Calculated properties

iridium manganese telluride (Ir2MnTe6) (space group C2/m, no. 12) | PET-OMat-S (machine-learned potential) | cell volume per atom 24 A^3/atom
calcium cobalt phosphide (CaCo2P2) (space group I4/mmm, no. 139) | PET-OMat-S (machine-learned potential) | cell volume per atom 14 A^3/atom
FeB (space group Pnma) | PET-OMat-S (machine-learned potential) | cell volume per atom 8 A^3/atom; vs expt.: volume 8.23 Å³/atom (300 K, diffraction)
rubidium lithium rhodium hydride (Rb2LiRhH6) (space group P-3m1, no. 164) | r²SCAN | cell volume per atom 15 A^3/atom
tantalum nickel arsenide (TaNi7As2) (space group I4/mmm, no. 139) | PBEsol | cell volume per atom 13 A^3/atom
yttrium tantalum niobium germanide (YTaNbGe2) (space group F222, no. 22) | PBEsol (remark: doubtful: it relaxed to a cell whose proportions differ from the given one's by over 8%) | cell volume per atom 19 A^3/atom
Ga4Al2Te3S3 (space group Cm, no. 8) | HSE06+D3 | cell volume per atom 26 A^3/atom
HgSb2SeSCl2 (space group Cm) | PBEsol | cell volume per atom 27 A^3/atom
Li5AgCu intermetallic (space group Imm2, no. 44) | HSE06 | cell volume per atom 16 A^3/atom
Co5Pd3 (space group Amm2) | PBEsol | cell volume per atom 12 A^3/atom
MgLaAg2 (space group P63/mmc) | r²SCAN | cell volume per atom 24 A^3/atom
zirconium nitride (ZrN) (space group P-62m, no. 189) | PET-OMat-S (machine-learned potential) | cell volume per atom 13 A^3/atom; vs expt.: ZrN (Fm-3m): volume 11.99 Å³/atom (diffraction)
MnCr3Pt12 intermetallic (space group Im-3m, no. 229) | PBEsol | cell volume per atom 14 A^3/atom
Sn2Si7C3 (space group Cm, no. 8) | PBEsol | cell volume per atom 16 A^3/atom
tantalum niobium nitride (Ta7NbN6) (space group C2/m, no. 12) | PBEsol | cell volume per atom 12 A^3/atom
AlGaMgSe2STe (space group P1, no. 1) | PBEsol+D3(BJ) | cell volume per atom 25 A^3/atom